Simulation summary

Within SCAN, Zn7SeSTe5 [Cm] is found to have a theoretical smallest direct gap of 1.325 eV. Within DFT (r2SCAN), Ca2Sc2CAs2 [P-6m2] (+3.6% uniaxial strain along [0001], other dimensions held) is found to have a theoretical band gap of 0.0 eV. Within DFT-PBEsol, cesium monoantimonide (CsSb) [F-43m, #216] is found to have a volume of 76 Å³ per atom. In experiments on CsSb (P212121), the volume is 46.16 Å³/atom (diffraction). Within optB86b-vdW, Hf4TiS2Se8 [P3m1, #156] is found to have a density of states within about 0.4 eV of the Fermi level of 0.148 states/eV per atom.